hexagonal WMoS2Se2 (P-6m2), -1.5% (0001) biaxial strain by GFN1-xTB (tight binding) (remark: doubtful: it relaxed to a cell whose proportions differ from the given one's by over 8%) => atomic volume 18 Å³/atom
monoclinic zirconium disulphide (P21/c), +1.2% (001) biaxial strain by GGA-PBEsol => electron effective mass 0.62 m₀
hexagonal PrHg2 (P6/mmm) by GGA-PBE (remark: not the ground state; without LO-TO splitting) => ω_max(Γ) 114 1/cm
orthorhombic NaLi2F3 (Immm), 4.5 GPa by r²SCAN+D3(BJ)-ATM => atomic volume 9 Å³/atom
monoclinic Lu2GaAlS5O (Cm) by MACE-MPA-0 (machine-learned potential) (remark: without LO-TO splitting) => ω_max(Γ) 521 1/cm
gallium monophosphide, -2% (001) biaxial strain by GFN1-xTB (tight binding) (remark: without LO-TO splitting) => ω_max(Γ) 313 1/cm; vs measured: unstrained GaP (zinc blende, F-43m): highest zone-centre phonon = 367.3 cm⁻¹ (300 K, Raman scattering)
Al2Cu (C2/m) by GGA-PBEsol => atomic volume 14 Å³/atom; vs measured: Al2Cu (I4/mcm): volume = 14.96 Å³/atom (diffraction)
NiFe (R-3m) by LDA (remark: doubtful: it includes the strain energy of another functional's geometry) => formation energy 0.0 eV atom⁻¹
orthorhombic Ta3Mo5 (Pmmm) by LDA => formation energy -0.1 eV atom⁻¹
tetragonal MgZnSe2 (P-4m2) by GGA-PBEsol => density 4.250 g/cm^3, average nearest-neighbor distance 2.493 Å, lattice constant a 4.076 Å, cell parameter along the c axis 11.65 Å, mean bond length between the Se site and its 4 nearest neighbours 2.506 Å
triclinic Rb2Cd3NiF10 (P-1) by r²SCAN => total magnetic moment per atom 0.1 μ_B/atom
monoclinic FeCo2Se4 (C2/m) by GGA-PBE => lattice constant a 12.24 Å, b lattice parameter 3.542 Å, cell parameter along the c axis 6.208 Å, density 6.980 g/cm^3, average nearest-neighbor distance 2.388 Å, interaxial angle β in the conventional cell 120.1 degrees
tetragonal Ba2PbMoO6 (P4/mmm) by GGA-PBEsol (remark: doubtful: it includes the strain energy of another functional's geometry) => formation energy -2.1 eV atom⁻¹
Cu2AuAg (Pmm2), -1% biaxial strain in the (001) plane by GGA-PBEsol => electronic DOS in a window of about ±0.2 eV centered on the Fermi energy 0.276 states/eV per atom, average Fermi velocity 9.587 10⁵ m/s, energy relative to the unstrained structure 2.084 meV atom⁻¹, mean in-plane normal stress in the tension-positive convention -2.207 GPa
orthorhombic GeSi2O6 (C222), +3.6% (100) biaxial strain by PET-OMat-S+D3(BJ) (machine-learned potential) => atomic volume 15 Å³/atom
MoZrTaS6, two-dimensional crystal, at the lattice parameters of MoZrTaSe6 by GGA-PBEsol => electronic DOS in a window of about ±0.2 eV centered on the Fermi energy 0.616 states/eV per atom, largest local spin magnetic moment μ_spin 0.698 μB
rhombohedral Sn3Ge3P8 (R3) by GGA-PBE => G_VRH 20.90 GPa, polycrystalline Young's modulus (Hill) 54.06 GPa, C11 78.18 GPa, C12 21.70 GPa, C13 22.82 GPa
trigonal In2GaPAs2 (P3m1) by PET-MAD-S 1.6 (machine-learned potential) (remark: without LO-TO splitting) => ω_max(Γ) 347 1/cm
orthorhombic barium ferroniobate (Amm2), NM calculation by GGA-PBE (remark: doubtful) => electronic DOS in a window of about ±0.4 eV centered on the Fermi energy 0.557 states/eV per atom
hexagonal Zn4Bi3Sb (P-6m2) by MACE-MPA-0 (machine-learned potential) (remark: without LO-TO splitting) => ω_max(Γ) 167 1/cm
GaBiO4 (P3121) by r²SCAN (remark: doubtful) => direction-averaged hole mass mh (harmonic mean) 4.707 m₀
trigonal Ga4TeSe3 (P3m1), -2% (0001) biaxial strain by PBE+D3(BJ) => atomic volume 25 Å³/atom
MgMnO2 (P4/mmm) by GGA-PBEsol (remark: not the ground state) => formation energy -1.8 eV atom⁻¹
NdMo6Te8 (R-3) by PET-OMat-S (machine-learned potential) => bulk modulus B 57 GPa